Simulation summary

NaRb4H5 in R-3m / HSE / Debye temperature from elastic constants: 180.7 K
Ni2LaCaAs2 in P-3m1 / GGA-PBEsol / ρλ figure of merit for basal-plane transport: 16.59 10⁻¹⁶ Ω m² / ρλ along the c-axis: 806.8 10⁻¹⁶ Ω m² / Hill-averaged Poisson ratio: 0.290 / polycrystalline longitudinal elastic wave velocity vl: 4.840 km s⁻¹ / polycrystalline shear wave velocity: 2.632 km s⁻¹ / Debye temperature from elastic constants: 325.7 K
AlIn3P3Sb in Pmm2, biaxial ε∥ = +2%, (100) plane / revTPSS / calculated Eg^dir: 0.309 eV
KCuO in I4/mmm / r²SCAN+D3(BJ) / average volume per atom: 19.1 Å³/atom; vs experimental value: volume 19.82 Å³/atom (diffraction)
InZr3 in Pmmm / r²SCAN / wavenumber of the lowest-lying optical phonon at the Brillouin zone centre (negative if imaginary): 109.7 1/cm
HfCr5Ga2 in P-4m2 / vdW-DF-cx (remark: doubtful: it includes the strain energy of another functional's geometry) / formation enthalpy: 0.02 eV atom⁻¹
SnHgCuAgS4 in I-4 / GGA-PBEsol / K0: 68 GPa
HfPdNiAl in P63mc / WC / density of electronic states g(E) within roughly 0.2 eV on either side of the Fermi level: 0.597 states/eV per atom
SnZnAg in F-43m / HSE / K0: 60 GPa
Au2BaO2 in I41/amd / r²SCAN / average volume per atom: 19.1 Å³/atom
GaMoNbTi in P4mm / r²SCAN / density of electronic states g(E) within roughly 0.2 eV on either side of the Fermi level: 0.399 states/eV per atom / avg. Fermi velocity vF: 3.241 10⁵ m/s / polarization-averaged intraband plasma energy: 2.931 eV / in-plane Drude plasma frequency: 2.901 eV / ωp ∥ c: 2.991 eV / directionally averaged resistivity–mean free path product: 23.16 10⁻¹⁶ Ω m²
W3NbPt4 in I4/mmm / HSE / formation enthalpy: -0.35 eV atom⁻¹
AlHg2CuS4 in I-42m / HSE / calculated density: 5.829 g/cm^3 / mean nearest-neighbor separation: 2.355 Å / lattice parameter a: 5.597 Å / unit-cell parameter c: 11.27 Å / average Cu-site bond length (4 nearest neighbors): 2.368 Å
SnCrO4 in P213 / r²SCAN / average volume per atom: 14.5 Å³/atom
BeTe in F-43m, +1.5% strain along [001], no Poisson relaxation / GGA-PBEsol / calculated Eg^dir: 3.570 eV; vs experimental value: unstrained BeTe (zinc blende, F-43m): smallest direct gap 4.1 eV (300 K, optical reflection)
Al2Ni2ScLa in P-3m1 / GGA-PBEsol / density of electronic states g(E) within roughly 0.2 eV on either side of the Fermi level: 0.802 states/eV per atom / polycrystalline shear modulus in the Voigt-Reuss-Hill approximation: 17.89 GPa / E_VRH: 50.16 GPa / C11: 152.7 GPa / C12: 91.84 GPa / C13: 51.84 GPa
Ge4TeSeS4 in P1 / GGA-PBEsol / formation enthalpy: -0.16 eV atom⁻¹
PdHfSi in Pnma / r²SCAN / lattice parameter a: 6.566 Å / lattice parameter b: 3.867 Å / unit-cell parameter c: 7.556 Å / calculated density: 10.84 g/cm^3 / mean nearest-neighbor separation: 2.561 Å; vs experimental value: a = 6.57, b = 3.874, c = 7.565 Å (diffraction, on the paper's own axes)
AlBa3O in Pm-3m / r²SCAN / average volume per atom: 32.7 Å³/atom
Ni2SrK2S4 in C2/m / HSE / magnetization M: 0.44 μB per atom
Ga2In2S5Se in C2 / M06 / calculated Eg^dir: 1.485 eV
Sr2AgAl in C2 / r²SCAN+D3(BJ)-ATM / density of electronic states g(E) within roughly 0.4 eV on either side of the Fermi level: 0.743 states/eV per atom
GeHf2SiSb2 in P-4m2 / GGA-PBEsol (remark: without LO-TO splitting) / highest optical phonon frequency at Γ: 279 1/cm
ZrTiSb2 in R-3m / PET-OMat-S (machine-learned potential) / average volume per atom: 23.5 Å³/atom
GaNaAs in C2/m, biaxial ε∥ = -2%, (001) plane / HSE (remark: without LO-TO splitting) / highest optical phonon frequency at Γ: 277 1/cm
SnNbTa2S8 in Pmm2 / r²SCAN+rVV10 / formation enthalpy: -0.96 eV atom⁻¹
AuAgPd2Sc2 in Amm2 / HSE12s / calculated bandgap energy: 0.00 eV
InPtCa2N in P4/mmm / PBEsol+SOC / calculated bandgap energy: 0.00 eV
Mg4TaNbN6 in Cm, at 10 GPa / GGA-PBEsol / calculated bandgap energy: 1.72 eV
NiTe in Cmcm / GGA-PBEsol / average volume per atom: 18.8 Å³/atom; vs experimental value: NiTe (P63/mmc): volume 18.15 Å³/atom (diffraction)
Hf4W in I4/m / GGA-PBEsol / average volume per atom: 20.2 Å³/atom
Cd3Se2Te in P3m1 / r²SCAN / average volume per atom: 30.9 Å³/atom